orthorhombic W2ZrN3 (Immm, no. 71) by SevenNet-0 (machine-learned potential) (remark: doubtful: it relaxed to a cell whose proportions differ from the given one's by over 8%) => formation enthalpy -0.59 eV/atom
beta-silicon nitride, started as P63 by revPBE (remark: doubtful: it includes the strain energy of another functional's geometry) => formation enthalpy -0.84 eV/atom [lab value: formation enthalpy = -828 kJ/mol (powder, 298.15 K, fluorine combustion calorimetry)]
BiAsS3, two-dimensional (2D) nanosheet by PET-OMat-S (machine-learned potential) => formation enthalpy -0.20 eV/atom
tetragonal scandium niobate (ScNbO4) (P-4m2, no. 115) by DFT (PBEsol) => formation enthalpy -3.04 eV/atom
Hg2Zn2STe3 (Pm) by DFT (PBEsol) => formation enthalpy -0.25 eV/atom
trigonal InGaSbI (P3m1, no. 156) by DFT (PBE) (remark: doubtful: it includes the strain energy of another functional's geometry) => formation enthalpy -0.08 eV/atom
pyrite-type NiAs2 (Pa-3) by r2SCAN meta-GGA (remark: doubtful: it includes the strain energy of another functional's geometry) => formation enthalpy -0.26 eV/atom
orthorhombic RuNbO4 (Cmmm, no. 65) by DFT (PBEsol) => formation enthalpy -1.92 eV/atom
hexagonal HfAgSn (P-62m, no. 189) by PET-OMAD-S (machine-learned potential) => formation enthalpy -0.18 eV/atom
cubic Ba2BiSbS6 (Fm-3m, no. 225) by DFT (PBEsol) (remark: doubtful: it includes the strain energy of another functional's geometry) => formation enthalpy -0.86 eV/atom
orthorhombic YZrPt2 (Amm2, no. 38) by DFT (PBEsol) => formation enthalpy -1.10 eV/atom
orthorhombic CuInSnO4 (Pmc2_1, no. 26) by MACE-MPA-0 (machine-learned potential) => formation enthalpy -1.28 eV/atom
orthorhombic ordered PbS0.25Se0.75 (Imma, no. 74) by DFT (PBE) (remark: doubtful: it includes the strain energy of another functional's geometry) => formation enthalpy -0.55 eV/atom
tetragonal CaMg2Pb (P4/mmm, no. 123) by PET-MAD-S 1.6 (machine-learned potential) => formation enthalpy -0.11 eV/atom
trigonal ordered Ga0.5Al0.5As0.5Sb0.5 (P3m1, no. 156) by DFT-LDA => formation enthalpy -0.21 eV/atom
orthorhombic Sn3Se2Te (Immm, no. 71) by PET-OMAD-S (machine-learned potential) => formation enthalpy -0.38 eV/atom
tetragonal MnZnTe2 (P-4m2, no. 115) by DFT (PBEsol) => formation enthalpy -0.17 eV/atom
hexagonal Nb5N6 (P6_3/mcm, no. 193) by rev-vdW-DF2 (remark: doubtful: it includes the strain energy of another functional's geometry) => formation enthalpy -1.26 eV/atom
tetragonal ordered ZnSe0.8Te0.2 (I-4m2, no. 119) by DFT-LDA => formation enthalpy -0.62 eV/atom
cotunnite strontium fluoride by PET-MAD-S 1.6+D3(BJ) (machine-learned potential) => formation enthalpy -4.29 eV/atom [lab value: SrF2 (Fm-3m): formation enthalpy = -1217.7 kJ/mol (298 K)]
orthorhombic Zr3SnS8 (Imm2, no. 44) by rev-vdW-DF2 => formation enthalpy -1.23 eV/atom
monoclinic WMo2N3 (C2/m, no. 12), C2/m order with 33% unlike pairs by DFT (PBEsol) (remark: doubtful: it includes the strain energy of another functional's geometry) => formation enthalpy -0.54 eV/atom
monoclinic PbGe3 (C2/m, no. 12) by DFT (PBEsol) => formation enthalpy 0.18 eV/atom
trigonal Pb3Si3C2 (P3m1, no. 156) by DFT (PBEsol) => formation enthalpy 0.32 eV/atom